Computed values

Formula & Symmetry & Case & Functional & Remark & Highest optical phonon frequency at Γ [cm-1] & experiment \\
\hline
pyrite platinum pernitride & - & +2.4% (001) biaxial strain & r2SCAN & without LO-TO splitting & 869 & unstrained PtN2 (Pa-3): highest zone-centre phonon = 891 cm⁻¹ (Raman) \\
Sr2AsCl & R-3m & - & SevenNet-l3i5 (machine-learned potential) & without LO-TO splitting & 160 & - \\
Sn4Te4SSe3 & Cm & - & rVV10 & without LO-TO splitting & 200 & - \\
Ag4CaP2 & R-3m & - & PBEsol & without LO-TO splitting & 224 & - \\
Ti2FeCoAl8 & I4/mmm & - & PBEsol & without LO-TO splitting & 416 & - \\
CdZn2Se3 & Imm2 & - & PBEsol & without LO-TO splitting & 219 & - \\
Al2In2PAsSb2 & Fmm2 & -1% strain applied along the [100] axis & HSE06 & without LO-TO splitting & 373 & - \\
BaCaCu2Si2 & P-3m1 & - & PBEsol & without LO-TO splitting & 307 & - \\
K2AcAlSe4 & P2/m & - & PBEsol & without LO-TO splitting & 253 & - \\
Fe6PbSi & P4/mmm & - & PET-OMat-S (machine-learned potential) & without LO-TO splitting & 317 & - \\
chalcopyrite AgGaS2 & I-42d & - & r2SCAN+D4 & without LO-TO splitting & 366 & highest zone-centre phonon = 368 cm⁻¹ (a transverse E mode) \\
TlSbF4 & C2 & - & HSE06 & without LO-TO splitting & 530 & - \\
tetragonal calcium tungstate & - & +1.12% shear deformation between [110] and [001] & PET-MAD-S 1.6 (machine-learned potential) & without LO-TO splitting & 934 & unstrained CaWO4 (scheelite, I41/a): highest zone-centre phonon = 912 cm⁻¹ (single crystal, Raman, Ag mode) \\
SnZrI6 & R-3 & - & r2SCAN+D3(BJ) & without LO-TO splitting & 162 & - \\
Ti2Cr & Cmcm & +2.4% strain applied along the [010] axis & PBEsol & without LO-TO splitting & 262 & - \\
InSbS3 & C2/m & - & LDA & without LO-TO splitting & 312 & - \\
GaAlPN & Pmm2 & - & r2SCAN & without LO-TO splitting & 579 & - \\
kesterite copper zinc germanium sulfide & I-4 & -3% (110) biaxial strain & r2SCAN & without LO-TO splitting & 391 & - \\
GaAl2N3 & P-3m1 & P = 8 GPa & r2SCAN & without LO-TO splitting & 820 & - \\
Ga3AlAs2Sb2 & R3m & +2% [1-100] uniaxial strain, lateral dimensions fixed & GAM & without LO-TO splitting & 322 & - \\
Nb4N2SnS & P-6m2 & - & PET-OMat-S (machine-learned potential) & without LO-TO splitting & 494 & - \\
potassium telluride (K2Te) & Fm-3m & +1.5% strain applied along the [001] axis & PBEsol & without LO-TO splitting & 111 & - \\
K4H2ClBr & P2/m & +1.5% (001) biaxial strain & PBEsol+D3 & without LO-TO splitting & 602 & - \\
AsSeCl & P3m1 & - & rVV10 & without LO-TO splitting & 259 & - \\